Simulation summary

Calculations on α-tin(II) oxide (space group P4/nmm) ((001)-plane biaxial strain: -1.2%) with PBE+D3(BJ) yield a volume of 17.2 Å³/atom. Experimentally, unstrained SnO (P4/nmm) has a volume of 17.48 Å³/atom (diffraction). Calculations on Co2Ni3Al5 (space group Cmmm) with PET-OMat-S (machine-learned potential) yield a volume of 11.9 Å³/atom. With MACE-MPA-0 (machine-learned potential), we obtain for NiCeSi2 (space group Cmcm) ((001)-plane biaxial strain: -3%) a volume of 16.5 Å³/atom. With DFT-PBEsol, we obtain for MoTiP (space group Pmn2_1) ((001)-plane biaxial strain: +2.4%) a volume of 14.4 Å³/atom. With r2SCAN+rVV10, we obtain for Al2AsSb (space group R3m) a volume of 25.9 Å³/atom. Calculations on Bi2In2Pd3 (space group C2/m) with DFT-PBEsol yield a volume of 21.5 Å³/atom. Calculations on Nb2Se5 (space group I4/mmm) (at 3 GPa) with SevenNet-0 (machine-learned potential) yield a volume of 38.3 Å³/atom. Calculations on CuCoFe (space group P3m1) with EAM (force field) yield a volume of 11.6 Å³/atom. Calculations on TiGe3O8 (space group C2/m) ((010)-plane biaxial strain: +1%) with DFT-r2SCAN yield a volume of 9.8 Å³/atom. With PBE+D3(BJ), we obtain for InGaAlAs3 (space group Cm) a volume of 24.7 Å³/atom. With DFT-PBE, we obtain for Mn3CuAu2Sn2 (space group Amm2) (+2% uniaxial strain along [100]) a volume of 17.1 Å³/atom. Calculations on Al2Sc3N5 (space group R-3m) ((0001)-plane biaxial strain: -1.5%) with DFT-PBEsol yield a volume of 9.8 Å³/atom. With MACE-MPA-0 (machine-learned potential), we obtain for HgCdS2 (space group P-4m2) (-2% [110] uniaxial strain) a volume of 26.6 Å³/atom. Calculations on ullmannite (nickel antimonide sulfide) with DFT-PBEsol yield a volume of 16.8 Å³/atom. In the lab, it shows a volume of 17.41 Å³/atom (diffraction). With PET-MAD-S 1.6 (machine-learned potential), we obtain for Hg4CdSSe4 (space group Imm2) a volume of 28.9 Å³/atom. With MACE-MPA-0 (machine-learned potential), we obtain for TiCuPt (space group F-43m) a volume of 16.3 Å³/atom.